Relaxed structures from a DFT study of W on Si's site in Si2CN4 (Aea2)

They can include metastable forms and reference structures, such as a clean host or a free molecule. Learned potentials proposed many of the starting structures, and made any amorphous part.

A periodic cell (C12N48Si23W, charge +2), relaxed in r2SCAN with forces of up to 0.32 eV/Å left:
84
Lattice="10.9346 0 0 5.4673 -6.963 -7.2743 5.4673 6.963 -7.2743" pbc="T T T"
C 10.896 -0.195 -14.25
C 16.382 0.013 -14.319
N 19.258 -1.197 -11.907
C 13.676 0.009 -11.891
C 19.134 0.003 -11.907
N 13.54 1.208 -11.894
N 19.013 1.202 -11.851
N 13.801 -1.187 -11.837
Si 7.768 -4.18 -9.779
Si 15.837 -2.734 -9.774
Si 13.161 -4.162 -9.715
Si 10.448 -2.792 -9.73
Si 11.452 2.826 -9.7
Si 16.951 2.813 -9.729
Si 8.716 4.141 -9.687
Si 14.211 4.159 -9.686
C 10.915 0.019 -9.457
C 16.434 0.004 -9.456
N 16.577 1.19 -9.477
N 10.762 -1.176 -9.401
N 16.29 -1.194 -9.351
N 11.06 1.213 -9.447
N 17.116 -3.755 -9.079
N 11.655 -3.769 -8.967
N 8.924 -3.191 -8.984
N 7.515 3.155 -8.953
N 12.975 3.186 -8.975
N 15.722 3.742 -8.961
N 10.246 3.819 -8.966
N 14.4 -3.197 -8.946
W 5.951 -4.178 -7.306
Si 11.476 -4.155 -7.296
Si 8.816 -2.775 -7.325
Si 14.105 -2.766 -7.305
Si 7.7 2.777 -7.286
Si 13.109 2.83 -7.298
Si 15.873 3.957 -7.282
Si 10.395 4.167 -7.285
N 13.704 -1.183 -7.055
C 8.227 -0.023 -7.06
C 13.598 0.019 -7.075
N 11.056 -5.753 -7.029
N 8.261 -1.233 -7.021
N 8.178 1.175 -7.04
N 13.484 1.21 -7.034
N 5.377 5.591 -6.952
N 10.761 5.783 -6.997
N 5.508 -5.933 -6.943
N 8.869 3.809 -6.551
N 7.582 -3.793 -6.511
N 12.995 -3.812 -6.539
N 10.282 -3.146 -6.544
N 15.648 -3.063 -6.473
N 6.164 3.035 -6.531
N 11.606 3.183 -6.545
N 14.354 3.755 -6.544
Si 13.142 -4.149 -4.855
Si 10.428 -2.786 -4.86
Si 11.467 2.826 -4.873
Si 8.725 4.16 -4.881
Si 14.217 4.158 -4.88
Si 7.708 -4.136 -4.775
Si 4.922 -2.756 -4.755
Si 6.018 2.806 -4.83
N 10.8 -1.166 -4.609
C 10.93 0.031 -4.604
N 5.345 -1.171 -4.523
C 5.474 0.028 -4.516
N 11.056 1.23 -4.528
N 5.602 1.219 -4.44
N 6.149 -3.79 -4.124
N 11.627 -3.779 -4.12
N 3.404 -3.156 -4.091
N 8.905 -3.131 -4.099
N 13.018 3.144 -4.149
N 7.542 3.17 -4.112
N 4.811 3.833 -4.135
N 10.262 3.845 -4.146
N 2.841 -1.195 -2.161
C 8.251 0.004 -2.158
N 8.423 -1.186 -2.089
C 2.676 -0.009 -2.141
N 8.097 1.198 -2.149
N 2.479 1.186 -2.035

A periodic cell (C12N48Si23W, atomic moments summing to 1.8 μB), relaxed in r2SCAN with forces of up to 0.17 eV/Å left:
84
Lattice="10.9346 0 0 5.4673 -6.963 -7.2743 5.4673 6.963 -7.2743" pbc="T T T"
C 21.636 -0.215 -14.256
C 16.427 0.017 -14.335
N 19.301 -1.183 -11.911
C 13.658 0.037 -11.864
C 19.154 0.014 -11.914
N 19.003 1.209 -11.858
N 13.964 -1.131 -11.824
N 13.347 1.201 -11.839
Si 7.773 -4.177 -9.771
Si 13.183 -4.149 -9.706
Si 15.934 -2.856 -9.733
Si 10.454 -2.785 -9.723
Si 16.947 2.757 -9.713
Si 11.453 2.868 -9.717
Si 14.238 4.14 -9.694
Si 8.686 4.131 -9.646
N 10.774 -1.149 -9.479
C 16.417 -0.057 -9.469
C 10.934 0.045 -9.503
N 16.546 1.139 -9.491
N 11.087 1.24 -9.469
N 16.274 -1.249 -9.377
N 17.18 -3.838 -9.104
N 11.685 -3.73 -8.953
N 8.953 -3.198 -8.982
N 12.972 3.219 -8.968
N 14.458 -3.278 -8.907
N 7.519 3.084 -8.932
N 15.735 3.708 -8.949
N 10.234 3.816 -8.944
N 13.457 -1.159 -7.355
Si 11.492 -4.122 -7.284
Si 8.76 -2.852 -7.307
Si 14.119 -2.705 -7.299
Si 7.714 2.753 -7.253
Si 13.137 2.847 -7.295
Si 15.923 4.01 -7.275
Si 10.404 4.167 -7.273
W 5.753 -4.245 -7.246
C 13.511 0.039 -7.203
N 11.134 -5.754 -7.061
N 8.349 -1.227 -7.084
N 15.921 -5.991 -6.994
C 8.282 -0.027 -7.043
N 13.546 1.229 -7.022
N 10.789 5.788 -7.003
N 8.225 1.176 -6.94
N 5.511 5.576 -6.922
N 14.382 3.783 -6.559
N 7.579 -3.817 -6.538
N 12.995 -3.755 -6.516
N 10.274 -3.165 -6.536
N 6.175 3.014 -6.521
N 11.627 3.188 -6.542
N 8.88 3.82 -6.536
N 15.604 -2.812 -6.435
Si 7.651 -4.106 -4.859
Si 10.412 -2.825 -4.855
Si 11.509 2.815 -4.867
Si 8.775 4.195 -4.861
Si 14.245 4.161 -4.89
Si 13.144 -4.131 -4.844
Si 6.054 2.83 -4.823
Si 4.873 -2.671 -4.746
N 10.79 -1.199 -4.592
C 10.965 -0.005 -4.624
N 11.14 1.188 -4.597
C 5.449 0.066 -4.371
N 5.731 1.229 -4.436
N 5.166 -1.099 -4.221
N 13.056 3.153 -4.168
N 11.619 -3.809 -4.104
N 6.128 -3.7 -4.124
N 8.897 -3.179 -4.095
N 7.563 3.243 -4.093
N 4.83 3.826 -4.13
N 10.288 3.797 -4.135
N 3.376 -3.149 -4.047
C 2.741 -0.039 -2.169
C 8.253 -0.008 -2.2
N 2.725 1.165 -2.242
N 8.002 1.169 -2.237
N 8.503 -1.184 -2.111
N 2.748 -1.239 -2.03

A periodic cell (C12N48Si23W, charge -2), relaxed in r2SCAN with forces of up to 0.23 eV/Å left:
84
Lattice="10.9346 0 0 5.4673 -6.963 -7.2743 5.4673 6.963 -7.2743" pbc="T T T"
C 16.406 -0.064 -14.304
N 13.589 -1.195 -12.21
C 13.547 0.007 -12.085
N 13.49 1.202 -11.927
N 19.374 -1.256 -11.806
C 19.137 -0.075 -11.801
N 18.885 1.106 -11.736
N 15.702 -2.968 -11.407
Si 15.673 -2.347 -9.788
N 15.15 -0.703 -9.827
Si 13.237 -4.191 -9.695
Si 10.52 -2.91 -9.694
Si 11.527 2.748 -9.669
Si 16.946 2.862 -9.662
Si 14.212 4.095 -9.659
Si 7.773 -4.365 -9.577
C 15.834 0.28 -9.619
Si 8.777 4.076 -9.629
N 10.991 -1.284 -9.534
C 11.065 -0.084 -9.508
N 11.138 1.12 -9.431
N 16.499 1.254 -9.367
N 11.736 -3.862 -8.921
N 9.051 -3.26 -8.943
N 14.46 -3.267 -8.908
N 17.07 -2.411 -8.875
N 7.536 3.108 -8.923
N 13.038 3.078 -8.888
N 10.303 3.689 -8.903
N 15.745 3.846 -8.91
W 6.078 -3.95 -7.889
N 16.284 -5.844 -7.646
Si 8.861 -2.86 -7.302
Si 7.677 2.751 -7.262
C 16.221 6.937 -7.291
Si 11.528 -4.209 -7.243
Si 14.242 -2.902 -7.2
Si 13.162 2.741 -7.191
Si 10.451 4.061 -7.237
Si 15.885 4.166 -7.211
N 13.631 -1.301 -7.08
N 8.64 -1.187 -7.055
C 8.296 -0.037 -7.051
N 11.073 -5.828 -7.013
C 13.577 -0.099 -7.025
N 7.977 1.126 -6.979
N 10.8 5.702 -6.986
N 13.502 1.105 -6.92
N 5.239 5.782 -6.864
N 13.043 -3.93 -6.479
N 7.617 -3.718 -6.534
N 10.368 -3.187 -6.49
N 6.189 3.173 -6.505
N 8.926 3.685 -6.537
N 14.385 3.711 -6.467
N 15.687 -3.115 -6.392
N 11.656 3.134 -6.433
Si 7.676 -4.1 -4.89
Si 8.702 4.18 -4.918
Si 13.171 -4.212 -4.785
Si 4.946 -2.841 -4.776
Si 10.448 -2.795 -4.82
Si 6.056 2.767 -4.842
Si 14.225 4.053 -4.775
Si 11.461 2.879 -4.71
N 5.791 1.119 -4.643
N 10.774 -1.145 -4.541
C 5.506 -0.046 -4.513
C 10.859 0.064 -4.534
N 10.923 1.271 -4.469
N 5.233 -1.208 -4.33
N 11.661 -3.757 -4.06
N 8.932 -3.201 -4.068
N 7.566 3.178 -4.085
N 4.832 3.688 -4.083
N 6.204 -3.786 -4.045
N 3.45 -3.272 -4.011
N 13.002 3.126 -4.014
N 3.187 1.074 -2.523
C 3.064 -0.1 -2.289
N 8.103 1.128 -2.252
C 8.196 -0.068 -2.204
N 8.259 -1.27 -2.106
N 2.932 -1.283 -2.013

A periodic cell (C12N48Si23W, charge -2, atomic moments summing to 1.7 μB), relaxed in r2SCAN with forces of up to 0.26 eV/Å left:
84
Lattice="10.9346 0 0 5.4673 -6.963 -7.2743 5.4673 6.963 -7.2743" pbc="T T T"
C 16.403 -0.064 -14.315
N 13.579 -1.198 -12.204
C 13.544 0.003 -12.08
N 13.501 1.198 -11.917
N 19.366 -1.266 -11.806
C 19.125 -0.087 -11.805
N 18.87 1.096 -11.747
N 15.689 -2.97 -11.422
Si 15.719 -2.321 -9.808
N 15.149 -0.692 -9.835
Si 13.258 -4.181 -9.683
Si 10.51 -2.919 -9.689
Si 11.517 2.744 -9.677
Si 16.937 2.866 -9.662
Si 14.205 4.101 -9.656
Si 7.774 -4.357 -9.582
C 15.834 0.29 -9.623
Si 8.765 4.077 -9.637
N 10.955 -1.287 -9.537
C 11.044 -0.088 -9.512
N 11.134 1.115 -9.436
N 16.503 1.258 -9.361
N 17.177 -2.413 -9.033
N 11.75 -3.845 -8.914
N 9.047 -3.287 -8.925
N 14.504 -3.262 -8.899
N 7.526 3.116 -8.925
N 13.024 3.086 -8.893
N 10.292 3.686 -8.912
N 15.735 3.843 -8.905
W 6.018 -3.909 -7.874
N 16.515 -5.88 -7.52
Si 8.842 -2.846 -7.293
Si 7.662 2.751 -7.264
Si 11.524 -4.207 -7.241
Si 14.216 -2.871 -7.209
Si 13.148 2.75 -7.197
Si 10.434 4.062 -7.246
Si 15.88 4.155 -7.201
C 5.424 6.901 -7.217
N 13.571 -1.294 -7.1
N 8.677 -1.168 -7.087
C 8.315 -0.025 -7.069
N 11.084 -5.83 -7.021
C 13.541 -0.09 -7.04
N 7.987 1.133 -6.982
N 10.787 5.703 -7.004
N 13.484 1.111 -6.928
N 5.28 5.735 -6.827
N 13.042 -3.921 -6.48
N 7.585 -3.679 -6.52
N 10.349 -3.201 -6.485
N 6.17 3.133 -6.499
N 8.908 3.692 -6.547
N 14.373 3.701 -6.462
N 15.679 -3.062 -6.408
N 11.639 3.133 -6.444
Si 7.679 -4.113 -4.893
Si 8.693 4.179 -4.924
Si 13.159 -4.221 -4.788
Si 4.939 -2.841 -4.773
Si 10.437 -2.796 -4.819
Si 6.056 2.755 -4.829
Si 14.214 4.042 -4.772
Si 11.447 2.883 -4.726
N 10.761 -1.142 -4.552
N 5.813 1.105 -4.599
C 5.514 -0.057 -4.487
C 10.851 0.066 -4.529
N 10.919 1.273 -4.451
N 5.232 -1.218 -4.317
N 6.195 -3.799 -4.059
N 11.654 -3.754 -4.06
N 8.922 -3.197 -4.065
N 7.566 3.181 -4.074
N 4.819 3.668 -4.075
N 3.444 -3.283 -4.019
N 12.991 3.105 -4.022
N 3.18 1.077 -2.539
C 3.055 -0.096 -2.305
C 8.212 -0.057 -2.185
N 8.139 1.142 -2.22
N 8.257 -1.261 -2.102
N 2.922 -1.281 -2.035

A periodic cell (C12N48Si23W, charge -4), relaxed in r2SCAN with forces of up to 0.11 eV/Å left:
84
Lattice="10.9346 0 0 5.4673 -6.963 -7.2743 5.4673 6.963 -7.2743" pbc="T T T"
C 16.364 -0.021 -14.289
C 10.984 -0.082 -14.176
N 13.582 -1.135 -11.985
C 13.57 0.076 -12.001
N 13.547 1.28 -11.965
N 19.265 -1.278 -11.826
C 19.099 -0.086 -11.834
N 18.921 1.111 -11.776
N 15.666 -2.952 -11.325
Si 13.133 -4.123 -9.672
Si 10.494 -2.83 -9.707
Si 11.478 2.82 -9.702
Si 14.169 4.133 -9.668
Si 8.784 4.186 -9.688
Si 15.795 -2.588 -9.565
N 11.093 -1.238 -9.576
N 15.565 -0.824 -9.585
C 11.09 -0.032 -9.556
Si 16.942 2.896 -9.636
Si 7.832 -4.211 -9.539
N 11.094 1.174 -9.493
C 16.124 0.227 -9.441
N 16.704 1.28 -9.238
N 11.595 -3.896 -8.925
N 9.013 -3.02 -8.942
N 14.156 -3.021 -8.921
N 12.966 3.158 -8.893
N 7.51 3.316 -8.92
N 10.258 3.732 -8.893
N 15.691 3.843 -8.913
W 16.907 -4.216 -8.177
Si 8.788 -2.71 -7.274
Si 7.673 2.916 -7.263
Si 11.436 -4.182 -7.234
Si 14.137 -2.85 -7.216
Si 13.042 2.778 -7.178
Si 10.444 4.079 -7.186
Si 15.811 4.157 -7.21
C 8.375 0.134 -7.073
N 13.403 1.122 -7.07
N 8.059 1.295 -7.068
N 10.807 5.746 -7.071
N 8.726 -1.014 -7.027
C 13.502 -0.074 -6.964
N 5.941 -5.934 -6.939
N 10.987 -5.783 -6.903
N 13.591 -1.268 -6.807
N 15.957 5.749 -6.821
N 15.638 -3.194 -6.553
N 12.959 -3.907 -6.483
N 7.529 -3.512 -6.543
N 10.3 -3.14 -6.486
N 6.155 3.203 -6.516
N 14.34 3.652 -6.467
N 8.881 3.85 -6.49
N 11.61 3.177 -6.362
Si 7.643 -4.04 -4.968
N 10.768 1.155 -4.956
Si 4.92 -2.883 -4.933
Si 6.023 2.796 -4.854
Si 13.132 -4.211 -4.802
Si 10.409 -2.822 -4.804
Si 14.17 4.028 -4.796
Si 8.707 4.238 -4.815
C 5.481 -0.043 -4.655
C 10.783 -0.022 -4.705
N 5.744 1.138 -4.685
N 5.235 -1.22 -4.578
N 10.803 -1.214 -4.457
Si 11.351 2.707 -4.37
N 6.162 -3.761 -4.094
N 11.618 -3.808 -4.054
N 3.432 -3.248 -4.069
N 8.886 -3.176 -4.065
N 7.517 3.187 -4.084
N 4.799 3.73 -4.093
N 13.027 3.069 -4.005
N 11.121 2.131 -2.574
N 3.357 1.25 -2.399
C 3.2 0.06 -2.315
N 8.257 -1.205 -2.157
N 3.023 -1.143 -2.18
C 8.174 0.001 -2.183
N 8.063 1.2 -2.155

A periodic cell (C12N48Si23W, charge -4, atomic moments summing to 1.6 μB), relaxed in r2SCAN with forces of up to 0.24 eV/Å left:
84
Lattice="10.9346 0 0 5.4673 -6.963 -7.2743 5.4673 6.963 -7.2743" pbc="T T T"
C 16.408 -0.012 -14.308
C 21.057 -0.077 -13.556
C 19.891 -0.03 -12.502
N 13.646 -1.199 -12.068
N 19.439 1.15 -12.099
N 19.407 -1.172 -12.031
C 13.57 -0.003 -11.937
N 13.494 1.186 -11.742
Si 15.817 -2.552 -9.765
Si 13.181 -4.172 -9.702
Si 10.414 -2.89 -9.703
N 15.486 -0.857 -9.731
Si 11.48 2.791 -9.705
Si 16.99 2.843 -9.684
Si 14.239 4.087 -9.658
Si 8.764 4.188 -9.694
Si 7.572 -4.163 -9.529
N 10.844 -1.239 -9.523
C 10.954 -0.041 -9.524
C 16.082 0.18 -9.548
N 11.078 1.163 -9.454
N 16.642 1.223 -9.303
N 17.22 -2.989 -9.046
N 11.68 -3.805 -8.938
N 14.44 -3.287 -8.946
N 8.967 -3.213 -8.888
N 13.01 3.09 -8.934
N 7.561 3.19 -8.948
N 10.285 3.765 -8.936
N 15.762 3.811 -8.922
W 5.962 -4.432 -7.523
Si 11.527 -4.148 -7.254
Si 14.215 -2.841 -7.276
N 13.482 -1.298 -7.298
Si 7.67 2.814 -7.289
Si 10.418 4.121 -7.267
Si 8.802 -2.843 -7.243
Si 13.115 2.731 -7.24
Si 15.838 4.19 -7.193
C 13.424 -0.107 -7.149
N 11.099 -5.78 -7.021
C 8.273 -0.003 -7.029
N 13.316 1.078 -6.962
N 8.059 1.185 -7.044
N 10.771 5.757 -6.995
N 8.506 -1.182 -6.942
N 5.098 5.738 -6.769
N 5.265 -5.91 -6.691
N 7.626 -3.79 -6.469
N 13.034 -3.841 -6.524
N 10.344 -3.16 -6.488
N 15.709 -2.896 -6.506
N 6.182 3.182 -6.527
N 11.61 3.155 -6.5
N 14.37 3.562 -6.497
N 8.901 3.754 -6.547
Si 13.319 -4.33 -4.866
Si 6.015 2.806 -4.863
Si 8.701 4.16 -4.899
Si 7.695 -4.137 -4.835
Si 10.508 -2.856 -4.806
Si 4.94 -2.786 -4.838
Si 11.474 2.871 -4.788
Si 14.194 4.153 -4.849
N 5.781 1.141 -4.713
C 10.939 0.013 -4.552
N 10.86 -1.199 -4.518
C 5.521 -0.019 -4.535
N 10.994 1.222 -4.537
N 5.294 -1.185 -4.317
N 11.716 -3.879 -4.104
N 6.191 -3.749 -4.081
N 3.443 -3.178 -4.074
N 8.968 -3.215 -4.06
N 7.537 3.169 -4.099
N 12.969 3.171 -4.061
N 4.787 3.684 -4.08
N 10.218 3.898 -4.149
N 3.111 1.19 -2.587
C 3.05 0.014 -2.367
C 8.172 -0.063 -2.2
N 8.01 1.13 -2.229
N 8.297 -1.261 -2.139
N 2.935 -1.183 -2.069

A periodic cell (C12N48Si23W, charge -3, atomic moments summing to 0.8 μB), relaxed in r2SCAN with forces of up to 0.35 eV/Å left:
84
Lattice="10.9346 0 0 5.4673 -6.963 -7.2743 5.4673 6.963 -7.2743" pbc="T T T"
C 16.379 -0.024 -14.286
C 10.943 -0.071 -14.185
N 13.594 -1.149 -11.969
C 13.57 0.061 -12.004
N 13.533 1.265 -11.99
N 19.281 -1.256 -11.839
C 19.113 -0.064 -11.835
N 18.935 1.131 -11.762
N 15.669 -2.972 -11.323
Si 13.134 -4.141 -9.676
Si 10.496 -2.815 -9.709
Si 11.477 2.819 -9.707
Si 14.163 4.126 -9.675
Si 8.789 4.178 -9.685
Si 7.854 -4.19 -9.588
Si 15.769 -2.576 -9.593
N 11.098 -1.232 -9.562
N 15.589 -0.838 -9.582
C 11.085 -0.025 -9.551
Si 16.946 2.898 -9.642
N 11.081 1.179 -9.494
C 16.144 0.218 -9.44
N 16.7 1.28 -9.242
N 8.998 -3.006 -8.95
N 11.599 -3.884 -8.93
N 14.197 -3.068 -8.916
N 12.963 3.152 -8.892
N 7.513 3.312 -8.922
N 10.265 3.738 -8.893
N 15.691 3.84 -8.921
W 16.911 -4.206 -8.127
Si 8.796 -2.719 -7.27
Si 7.675 2.906 -7.265
Si 11.443 -4.185 -7.238
Si 14.137 -2.853 -7.212
Si 13.047 2.774 -7.181
Si 10.445 4.083 -7.186
Si 15.813 4.144 -7.222
C 8.358 0.119 -7.059
N 13.408 1.123 -7.058
N 8.051 1.282 -7.068
N 10.825 5.741 -7.056
N 8.69 -1.035 -6.998
C 13.507 -0.075 -6.972
N 5.859 -5.901 -6.929
N 10.997 -5.785 -6.911
N 13.595 -1.271 -6.833
N 15.987 5.745 -6.831
N 7.53 -3.563 -6.571
N 15.646 -3.184 -6.554
N 12.964 -3.907 -6.483
N 10.301 -3.147 -6.491
N 6.156 3.206 -6.521
N 14.339 3.663 -6.473
N 8.883 3.841 -6.491
N 11.612 3.173 -6.354
Si 7.639 -4.056 -4.969
Si 4.923 -2.87 -4.928
N 10.777 1.157 -4.92
Si 6.021 2.8 -4.857
Si 13.133 -4.199 -4.8
Si 10.406 -2.824 -4.809
Si 14.186 4.061 -4.809
Si 8.703 4.224 -4.82
C 5.478 -0.033 -4.652
C 10.785 -0.024 -4.687
N 5.718 1.152 -4.669
N 5.246 -1.213 -4.584
N 10.794 -1.217 -4.455
Si 11.368 2.723 -4.432
N 6.162 -3.761 -4.102
N 11.617 -3.805 -4.057
N 3.431 -3.229 -4.073
N 8.881 -3.186 -4.075
N 7.517 3.178 -4.084
N 4.803 3.744 -4.096
N 13.024 3.113 -4.014
N 11.193 2.136 -2.539
C 3.142 0.059 -2.274
N 3.275 1.256 -2.334
N 8.251 -1.214 -2.161
N 3.021 -1.145 -2.172
C 8.174 -0.009 -2.186
N 8.074 1.191 -2.155

A periodic cell (C12N48Si23W, charge -1, atomic moments summing to 0.9 μB), relaxed in r2SCAN with forces of up to 0.20 eV/Å left:
84
Lattice="10.9346 0 0 5.4673 -6.963 -7.2743 5.4673 6.963 -7.2743" pbc="T T T"
C 21.506 -0.11 -14.414
C 16.453 0.013 -14.319
N 13.29 1.21 -11.996
N 19.274 -1.175 -11.888
C 19.157 0.026 -11.904
C 13.643 0.058 -11.906
N 19.038 1.225 -11.859
N 13.993 -1.094 -11.768
Si 7.853 -4.26 -9.806
Si 13.154 -4.155 -9.694
Si 10.443 -2.779 -9.713
Si 16.924 2.69 -9.674
Si 11.432 2.883 -9.704
Si 14.214 4.115 -9.696
Si 16.01 -2.997 -9.579
Si 8.656 4.135 -9.605
N 10.796 -1.149 -9.478
C 10.941 0.046 -9.51
N 11.088 1.242 -9.49
N 16.452 -1.358 -9.359
C 16.517 -0.155 -9.415
N 16.587 1.057 -9.409
N 17.243 -4.12 -9.191
N 8.937 -3.179 -8.987
N 11.653 -3.744 -8.936
N 14.414 -3.297 -8.884
N 7.494 3.087 -8.898
N 12.942 3.227 -8.941
N 15.703 3.664 -8.946
N 10.205 3.796 -8.908
N 13.385 -1.141 -7.417
W 5.679 -4.122 -7.296
Si 11.47 -4.118 -7.262
Si 8.748 -2.797 -7.319
Si 14.087 -2.681 -7.283
Si 13.122 2.857 -7.268
Si 15.898 4.093 -7.29
N 15.784 -5.896 -7.215
N 8.515 -1.126 -7.155
C 13.471 0.05 -7.227
Si 7.693 2.816 -7.208
Si 10.399 4.165 -7.24
N 11.142 -5.756 -7.012
C 8.322 0.052 -7.028
N 13.541 1.236 -7.014
N 5.416 5.679 -6.992
N 10.844 5.78 -7.022
N 8.16 1.237 -6.844
N 7.498 -3.644 -6.553
N 14.365 3.814 -6.561
N 12.958 -3.721 -6.483
N 10.239 -3.184 -6.519
N 6.158 3.124 -6.505
N 11.61 3.181 -6.505
N 8.878 3.863 -6.485
N 15.537 -2.705 -6.385
Si 7.575 -4.075 -4.913
Si 14.233 4.173 -4.89
Si 13.122 -4.122 -4.82
Si 10.382 -2.867 -4.83
Si 11.502 2.797 -4.818
Si 6.042 2.871 -4.823
Si 8.803 4.215 -4.789
Si 4.826 -2.629 -4.715
N 10.787 -1.244 -4.552
C 10.973 -0.05 -4.612
N 11.166 1.14 -4.622
N 5.712 1.25 -4.511
C 5.421 0.096 -4.361
N 13.084 3.123 -4.191
N 11.583 -3.869 -4.076
N 6.093 -3.657 -4.097
N 8.858 -3.219 -4.092
N 5.136 -1.06 -4.142
N 7.542 3.273 -4.072
N 4.814 3.844 -4.118
N 3.332 -3.125 -4.007
N 10.284 3.748 -4.047
N 3.056 1.137 -2.376
N 7.943 1.146 -2.28
C 2.897 -0.048 -2.197
C 8.227 -0.023 -2.225
N 8.502 -1.195 -2.131
N 2.748 -1.229 -1.963

A periodic cell (C12N48Si23W, charge -1, atomic moments summing to 2.5 μB), relaxed in r2SCAN with forces of up to 0.11 eV/Å left:
84
Lattice="10.9346 0 0 5.4673 -6.963 -7.2743 5.4673 6.963 -7.2743" pbc="T T T"
C 16.442 0.024 -14.327
N 19.282 -1.182 -11.89
C 19.169 0.019 -11.905
C 13.66 0.086 -11.892
N 13.334 1.245 -11.94
N 19.056 1.219 -11.857
N 13.987 -1.076 -11.788
Si 7.758 -4.203 -9.756
Si 13.172 -4.118 -9.704
Si 15.954 -2.919 -9.697
Si 10.43 -2.793 -9.711
Si 16.931 2.727 -9.688
Si 11.446 2.871 -9.696
Si 14.223 4.144 -9.682
Si 8.67 4.135 -9.625
N 10.775 -1.154 -9.494
C 10.937 0.039 -9.502
N 16.564 1.093 -9.453
N 11.101 1.233 -9.458
N 16.404 -1.313 -9.357
C 16.48 -0.112 -9.436
N 17.141 -4.002 -9.132
N 8.926 -3.189 -8.974
N 11.667 -3.73 -8.942
N 14.424 -3.216 -8.923
N 7.503 3.086 -8.913
N 12.958 3.229 -8.944
N 15.715 3.69 -8.939
N 10.215 3.802 -8.922
N 15.617 -6.072 -7.38
Si 11.486 -4.108 -7.27
Si 8.752 -2.792 -7.301
Si 14.153 -2.729 -7.273
N 13.496 -1.163 -7.286
Si 13.119 2.849 -7.276
Si 15.904 4.046 -7.265
Si 10.394 4.178 -7.257
W 5.692 -4.381 -7.218
N 8.548 -1.113 -7.18
C 13.518 0.035 -7.162
Si 7.7 2.804 -7.225
C 15.985 6.722 -7.173
N 11.136 -5.746 -7.033
C 8.368 0.063 -7.045
N 13.521 1.232 -7.003
N 10.824 5.792 -7.015
N 8.227 1.251 -6.857
N 5.483 5.604 -6.895
N 12.989 -3.754 -6.503
N 7.517 -3.603 -6.509
N 10.267 -3.162 -6.519
N 6.156 3.046 -6.514
N 11.605 3.188 -6.524
N 14.36 3.787 -6.544
N 8.862 3.885 -6.517
N 15.614 -2.832 -6.394
Si 7.616 -4.037 -4.889
Si 14.224 4.158 -4.877
Si 13.146 -4.127 -4.832
Si 10.408 -2.842 -4.833
Si 6.042 2.849 -4.822
Si 11.489 2.809 -4.846
Si 8.768 4.243 -4.833
Si 4.867 -2.658 -4.729
C 10.967 -0.025 -4.607
N 11.129 1.169 -4.618
N 10.811 -1.221 -4.54
N 5.739 1.234 -4.466
C 5.443 0.077 -4.357
N 5.151 -1.081 -4.173
N 13.036 3.154 -4.155
N 11.609 -3.847 -4.089
N 6.114 -3.679 -4.085
N 8.89 -3.177 -4.077
N 7.539 3.289 -4.087
N 4.802 3.812 -4.114
N 10.272 3.792 -4.118
N 3.357 -3.128 -4.027
N 2.843 1.157 -2.304
N 7.976 1.182 -2.293
C 2.789 -0.041 -2.174
C 8.235 0.008 -2.224
N 8.484 -1.171 -2.119
N 2.746 -1.237 -1.987

A periodic cell (C12N48Si23W, charge +1, atomic moments summing to 0.9 μB), relaxed in r2SCAN with forces of up to 0.11 eV/Å left:
84
Lattice="10.9346 0 0 5.4673 -6.963 -7.2743 5.4673 6.963 -7.2743" pbc="T T T"
C 21.679 -0.194 -14.327
C 16.41 0.026 -14.332
N 19.292 -1.189 -11.916
C 13.687 0.027 -11.872
C 19.146 0.008 -11.91
N 13.505 1.22 -11.889
N 13.862 -1.162 -11.799
N 19.002 1.203 -11.846
Si 7.779 -4.191 -9.769
Si 13.164 -4.16 -9.707
Si 10.444 -2.787 -9.719
Si 15.897 -2.825 -9.733
Si 11.463 2.841 -9.708
Si 16.954 2.759 -9.72
Si 8.703 4.121 -9.665
Si 14.236 4.154 -9.687
C 10.934 0.027 -9.471
N 16.603 1.124 -9.508
N 11.111 1.218 -9.456
N 10.755 -1.162 -9.424
C 16.463 -0.065 -9.449
N 16.327 -1.26 -9.318
N 17.144 -3.87 -9.081
N 11.662 -3.75 -8.956
N 8.925 -3.178 -8.977
N 12.977 3.217 -8.97
N 15.728 3.687 -8.952
N 10.243 3.803 -8.955
N 14.422 -3.24 -8.93
N 7.517 3.113 -8.938
W 5.863 -4.23 -7.252
Si 11.476 -4.128 -7.283
Si 8.783 -2.779 -7.31
Si 14.116 -2.737 -7.303
Si 7.717 2.785 -7.261
Si 13.133 2.848 -7.295
Si 15.908 3.986 -7.282
Si 10.41 4.175 -7.282
N 13.552 -1.168 -7.219
N 16.021 -5.949 -7.091
C 13.557 0.037 -7.147
N 11.07 -5.738 -7.018
N 8.31 -1.196 -7.039
C 8.275 0.009 -7.035
N 8.24 1.21 -6.966
N 13.544 1.233 -7.03
N 5.476 5.594 -6.997
N 10.81 5.792 -7.037
N 7.572 -3.763 -6.524
N 12.993 -3.781 -6.527
N 10.274 -3.137 -6.536
N 15.625 -2.949 -6.451
N 6.178 3.033 -6.519
N 11.626 3.194 -6.541
N 8.882 3.844 -6.538
N 14.379 3.779 -6.549
Si 13.141 -4.146 -4.852
Si 10.428 -2.797 -4.852
Si 11.494 2.827 -4.868
Si 8.754 4.181 -4.858
Si 14.237 4.16 -4.881
Si 7.697 -4.114 -4.823
Si 6.037 2.817 -4.822
Si 4.895 -2.732 -4.748
N 10.84 -1.183 -4.583
C 10.97 0.015 -4.608
N 11.102 1.214 -4.566
N 5.266 -1.148 -4.373
C 5.46 0.041 -4.445
N 5.65 1.225 -4.435
N 13.042 3.152 -4.15
N 6.145 -3.765 -4.13
N 11.621 -3.805 -4.111
N 3.39 -3.164 -4.066
N 8.901 -3.13 -4.099
N 7.556 3.198 -4.101
N 4.823 3.831 -4.125
N 10.282 3.823 -4.13
C 2.746 -0.034 -2.158
C 8.255 -0.006 -2.165
N 8.003 1.17 -2.196
N 2.8 -1.233 -2.099
N 8.517 -1.179 -2.068
N 2.68 1.173 -2.138
